r2SCANh predicts that hexagonal KNbS$_2$ (P6$_3$/mmc) has a volume of 20 Å³/atom. Experiment gives it a volume of 19.65 Å³/atom (diffraction).
HSEsol gives trigonal Ba$_{24}$Zr$_5$WO$_{36}$ (P-3) a volume of 18 Å³/atom.
r2SCAN meta-GGA predicts that cubic Hf$_6$Zn$_6$N (Fd-3m) has a volume of 16 Å³/atom.
r2SCAN meta-GGA predicts that NaSi2N3 (Cmc21) has a volume of 11 Å³/atom. Measurements on it find a volume of 10.59 Å³/atom (293 K, diffraction).
r2SCAN+rVV10 gives NaTlBi (Pnma) a volume of 30 Å³/atom.
r2SCAN+rVV10 predicts that PbSc2I2 (R-3m) has a volume of 31 Å³/atom.
r2SCAN meta-GGA gives trigonal Ca$_7$Ta$_{32}$VO$_{88}$ (P312) a volume of 13 Å³/atom.
r2SCAN meta-GGA gives LiV54 (P4/mmm) (no spin) a volume of 13 Å³/atom.
DFT (PBEsol) predicts that monoclinic ScHf$_3$S$_6$ (C2/m) has a volume of 19 Å³/atom.
r2SCAN meta-GGA predicts that ZrFe2P2 (I4/mmm) has a volume of 13 Å³/atom.
r2SCAN meta-GGA gives L21 Au$_2$ZrIn a volume of 19 Å³/atom. In the lab, it shows a volume of 19.05 Å³/atom (diffraction).
r2SCAN meta-GGA predicts that B2 YMg (no spin) has a volume of 28 Å³/atom. In experiments on YMg (Pm-3m), the volume is 27.65 Å³/atom (diffraction).
r2SCANh gives BiSc15W16N48 (R3) a volume of 12 Å³/atom.
r2SCAN+rVV10 predicts that rhombohedral CuSnPSe (R3m) has a volume of 23 Å³/atom.
r2SCAN meta-GGA predicts that 2H-CuScO$_2$ has a volume of 13 Å³/atom. When it is measured, the volume is 12.74 Å³/atom (290 K, diffraction).
DFT-LDA predicts that hexagonal MoRu$_3$ (P-6m2) has a volume of 14 Å³/atom.